Crystal	Space group	Case	Functional	Remark	Result	measured
orthorhombic InB<sub>3</sub>P<sub>4</sub>	#38	-	r2SCAN meta-GGA	-	density of electronic states g(E) within roughly 0.4 eV on either side of the Fermi level 0.092 states/eV per atom	-
ZnO	P63/mmc	-	PBE+D3(BJ)	-	lowest zone-centre optic mode frequency (negative when imaginary) 21.84 cm⁻¹	-
tetragonal YSc<sub>2</sub>InN<sub>4</sub>	#119	(001) biaxial strain, ε = -0.75%	DFT (PBEsol)	without LO-TO splitting	top zone-centre optical mode 507 cm⁻¹	-
NiAs-type PtSn	#194	-	LAK	-	density of electronic states g(E) within roughly 0.2 eV on either side of the Fermi level 0.336 states/eV per atom; avg. Fermi velocity v<sub>F</sub> 10.85 10⁵ m/s	-
orthorhombic AlB<sub>2</sub>N<sub>3</sub>	#44	-	WC	-	V/N 7.3 Å3/atom	-
Si2N2O	Cmc21	-	DFT-LDA	-	calculated VBM–CBM gap 5.67 eV	-
InGaS2	P-6m2	-	PET-OMAD-S+D3(BJ) (machine-learned potential)	without LO-TO splitting	top zone-centre optical mode 338 cm⁻¹	-
Li3LaPBi	P3m1	-	SevenNet-0 (machine-learned potential)	-	lowest zone-centre optic mode frequency (negative when imaginary) 69.77 cm⁻¹	-
tetragonal germanium oxide	-	(001) biaxial strain, ε = +1%	PET-OMat-S (machine-learned potential)	-	V/N 9.9 Å3/atom	unstrained GeO2 (P42/mnm): volume 9.23 Å³/atom (diffraction)
hexagonal Mn<sub>6</sub>GaSn	#187	-	DFT (PBE)	not the ground state	net magnetization 1.29 μ_B/atom	-
AuTe2I	Pmma, orthorhombic	(001) in-plane biaxial strain of -1%	DFT (PBEsol)	-	lattice parameter a 12.27 Å; cell length b 4.039 Å; unit cell dimension c 4.781 Å; density 8.117 g/cm³; average nearest-neighbor distance ⟨d<sub>NN</sub>⟩ 2.840 Å; shortest I–neighbor distance in the first coordination shell 3.277 Å	AuTe2I (Pmma): a = 12.579, b = 4.056, c = 4.741 Å (diffraction, on the paper's own axes)
cubic Mg<sub>4</sub>ReGa	#216	-	AM05	-	density of electronic states g(E) within roughly 0.2 eV on either side of the Fermi level 0.938 states/eV per atom	-
orthorhombic WCr<sub>2</sub>B<sub>3</sub>	#38	-	SevenNet-0 (machine-learned potential)	-	ΔH<sub>f</sub> -0.56 eV atom⁻¹	-
orthorhombic NbVN<sub>2</sub>	#25	-1.5% uniaxial strain parallel to [100]	DFT (PBEsol)	-	lattice parameter a 2.799 Å; cell length b 5.501 Å; unit cell dimension c 9.851 Å; density 7.526 g/cm³; average nearest-neighbor distance ⟨d<sub>NN</sub>⟩ 2.097 Å; shortest Nb–neighbor distance in the first coordination shell 2.136 Å	-
MgZn3O4	Pmm2	-0.8% uniaxial strain along [100]	PET-OMat-S+D3(BJ) (machine-learned potential)	-	V/N 12.0 Å3/atom	-
cubic AuIn<sub>2</sub>	#225	-	DFT (PBEsol)	-	density 10.15 g/cm³; average nearest-neighbor distance ⟨d<sub>NN</sub>⟩ 2.830 Å; lattice parameter a 6.536 Å; ⟨d<sub>NN</sub>⟩ (In site, 4-fold coordination) 2.830 Å	density 10.3 g/cm³, a = 6.51 Å (CaF2 type)